| compound | space group | case | experimental value | theory | remark | result |
|---|---|---|---|---|---|---|
| tetragonal LiAgNiF4 | P4122 | - | - | PBE+U | - | largest spin moment on one atom 1.830 μB |
| orthorhombic Cs2EuAs5 | Cmc21 | - | - | PBE+U | - | largest spin moment on one atom 6.750 μB |
| orthorhombic MgCo2O3 | Imm2 | - | - | DFT-PBEsol | not the ground state | largest spin moment on one atom 2.513 μB |
| GdEuB12 | Fm-3m | - | - | PBE+U | - | largest spin moment on one atom 6.900 μB |
| orthorhombic AgFeMnO4 | Pnma | - | - | PBE+U | - | largest spin moment on one atom 4.160 μB |
| CuMnO2 | C2/m | +1.5% uniaxial strain along [010] | CuMnO2 (C2/m): ordered moment 3.03 μB (for Mn, roughly, at 4 K, by neutron diffraction, on a powder) | DFT-PBEsol | - | largest spin moment on one atom 3.230 μB; energy relative to the unstrained cell 1.309 meV/atom |
| orthorhombic SnCoVO4 | Imma | - | - | PBE+U | - | largest spin moment on one atom 2.690 μB |
| monoclinic LiMnO2 | P2/c | - | LiMnO2 (Pmmn): ordered moment 3.69 μB (for Mn, 11 K, neutron powder diffraction) | PBE+U | - | largest spin moment on one atom 3.689 μB |
| VSSe | - | two-dimensional (2D) nanosheet, on the lattice of MoSSe | - | revPBE | - | largest spin moment on one atom 0.839 μB |
| ferberite (FeWO4) | P2/c | +2% uniaxial strain along [001] | unstrained FeWO4 (P2/c): ordered moment 4.75 μB (for Fe, 30 K, neutron powder diffraction) | DFT-PBE | - | largest spin moment on one atom 3.502 μB |
| orthorhombic LaCrO3 | - | - | ordered moment 2.8 μB (powder, for Cr, neutron diffraction) | DFT-PBE | not the ground state | largest spin moment on one atom 2.341 μB |
| orthorhombic CuCrTiS4 | Ima2 | - | - | DFT-PBEsol | - | largest spin moment on one atom 2.518 μB |
| orthorhombic Mn2HgTe3 | Imm2 | - | - | DFT-PBE | not the ground state | largest spin moment on one atom 4.285 μB |
| rhombohedral AlBiFe2O6 | R3 | - | - | PBE+U | - | largest spin moment on one atom 4.120 μB |
| orthorhombic FeSbO4 | F222 | +0.8% biaxial strain in the (100) plane | - | DFT-r2SCAN | - | largest spin moment on one atom 3.843 μB; energy relative to the unstrained cell 1.656 meV/atom; mean in-plane stress, positive in tension 2.661 GPa |
| trigonal NiBr2 | P-3m1 | - | NiBr2 (CdCl2 type, R-3m): ordered moment 2 μB (for Ni) | HSE03 | - | largest spin moment on one atom 1.583 μB |